Calculated properties

At the PBEsol level, CsSnBrI2 perovskite (No. 123) (+1.5% biaxial strain in the (001) plane) shows a calculated Eg (direct) of 0.200 eV. Experimentally, CsSnBrI2 (alloy, Pm-3m) has a band gap of 1.41 eV (film, 295 K, diffuse reflectance).
At the HSE06 level, zinc-blende BeSe (F-43m) shows a calculated Eg (direct) of 5.349 eV. Measurements on it find a smallest direct gap of 5.5 eV (zincblende, direct gap at zone centre).
According to PBE, a nanosheet of BiInSe3 (+1.6% biaxial strain in its plane) has a calculated Eg (direct) of 1.364 eV.
According to HSE06@PBE, Ga5AlN6 (No. 8) (-3.6% uniaxial strain along [010]) has a calculated Eg (direct) of 3.224 eV.
According to LDA, LuCN (No. 12) has a calculated Eg (direct) of 1.338 eV.
At the PBEsol level, GaAl2P3 (No. 21) (-3% biaxial strain in the (010) plane, other dimensions held) shows a calculated Eg (direct) of 1.262 eV.
At the HSE06@PBE level, ZrSnPtSe6 (No. 146) (+1.6% biaxial strain in the (0001) plane) shows a calculated Eg (direct) of 1.381 eV.
According to HSE06, zinc-blende aluminum phosphide (+1.2% biaxial strain in the (110) plane) has a calculated Eg (direct) of 3.730 eV. Experiment gives unstrained AlP (F-43m) a smallest direct gap of 3.6 eV (298 K, at zone centre).
According to PBE+D3(BJ), NaCl-type lithium bromide has a calculated Eg (direct) of 5.232 eV. Experimentally, it has a band gap of 7.6 eV.
At the LDA level, barium zinc fluoride (No. 166) (at 15 GPa) shows a calculated Eg (direct) of 5.498 eV.
At the GW (G0W0 from PBE) level, LiGaS2 (P3m1) shows a calculated Eg (direct) of 2.230 eV. In the lab, LiGaS2 (Pna21) shows a band gap of 4.15 eV.
At the PBE level, PZO (No. 38) (-3% biaxial strain in the (001) plane, other dimensions held) shows a calculated Eg (direct) of 2.912 eV.
At the HSE06@PBE level, ordered Cd0.5Hg0.5S (No. 156) (+1.6% biaxial strain in the (10-10) plane) shows a calculated Eg (direct) of 1.038 eV.
According to HSE06@PBE, Na2TaNbO6 (P4/m) has a calculated Eg (direct) of 4.098 eV.
According to GW (G0W0 from PBE), LaLuO2S (No. 156) (remark: doubtful) has a calculated Eg (direct) of 3.927 eV.
According to HSE06, Zr3TiO6Se2 (Pm) (at 12 GPa) has a calculated Eg (direct) of 2.169 eV.